DFT results

crystal	symmetry	system	functional	remark	calculated E_gap [eV]	measured
V18Ga6C12O	P-62m	no spin	DFT (r2SCAN)	-	0.00	-
Ba24Zr5ReO36	P-3	-	hybrid DFT (HSE06)	-	2.50	-
MoIn31P32	P-43m	-	r2SCAN+rVV10	-	0.16	-
uzonite (tetraarsenic pentasulfide)	-	-	DD-r2SCANH with spin-orbit coupling	-	3.01	-
Ba2Cu2HfS5	C2/m	-	hybrid DFT (HSE06)	-	1.01	-
TlPd2Se3	P-3m1	-	DFT (PBEsol)	-	0.00	-
LuCo3NiB	Cmmm	-	r2SCAN+rVV10	-	0.00	-
KErZnO3	Cmcm	-	DFT (r2SCAN)	4f levels left out	3.35	-
Na2CuAlP2	Ibam	-	DD-r2SCANH with spin-orbit coupling	-	2.23	-
La6WO12	R-3	-	hybrid DFT (HSE06)	-	4.56	-
SrCrHf7O16	P1	-	PBE0	-	5.14	-
Ga2Al4O9	P-3c1	-	an optimally tuned hybrid with spin-orbit coupling	-	8.02	-
CuTa3O8	P21/c	-	DFT (r2SCAN)	-	1.08	-
rock-salt VC	Fm-3m	-	DFT (r2SCAN)	-	0.00	band gap = 0 eV (NaCl type, a metal, no gap)
Pu2Hg3Bi3	Pmmm	-	DFT (r2SCAN)	-	0.00	-
CaZn7Ga16Ge8N32	I-42m	-	r2SCANh	-	2.89	-
ordered In0.875Al0.125Sb3S6	Cm	-	HSE06+D3	-	1.99	-
Ba2GeSb2	P21/c	-	evGW0	-	0.87	-
SrZn2O3	Immm	-	hybrid DFT (HSE06)	-	3.02	-
K2GeAs2	Ibam	-	HSE06+D3	-	1.60	-
Cu6Zn3Al	P21/m	-	DFT (r2SCAN)	-	0.00	-
calcium pyrovanadate	P21/c	-	hybrid DFT (HSE06)	-	5.01	Ca2V2O7 (P-1): band gap = 2.67 eV (powder, UV-visible absorption edge)
PbIn2O5	Cmcm	-	hybrid DFT (HSE06)	-	1.69	-
PbBi2Se4	R-3m	-	G0W0 with spin-orbit coupling	-	0.31	band gap = 0.32 eV
MnAl15W8O48	C2	-	hybrid DFT (HSE06)	-	2.52	-
Ba2InIrO6	P-3m1	-	DFT (r2SCAN)	-	0.00	-
Li2HfI6	R-3	-	hybrid DFT (HSE06)	-	3.09	-
Ca3SbBO3	P63/mmc	-	hybrid DFT (HSE06)	-	2.91	-
FeSbSe	P21/c	start: r²SCAN	GW (G0W0 from r2SCAN)	-	0.82	-
alpha-B	R-3m	-	hybrid DFT (HSE06)	-	2.10	B (phase not stated): band gap = 1.53 eV (298 K)
InPaO4	I41/amd	-	hybrid DFT (HSE06)	-	3.88	-
AgCuZrTe3	C2/m	-	hybrid DFT (HSE06)	-	0.69	-